Task: estimate the GGA-PBEsol result for tetragonal GeZrSi2O8 (I-4m2, tetragonal).
Answer: energy of formation -2.6 eV per atom

Task: estimate the revPBE+D3(BJ) result for B2 MgAu (Pm-3m, cubic).
Answer: volume 17 Å³ per atom
In experiments on it, the volume is 17.31 Å³/atom (diffraction).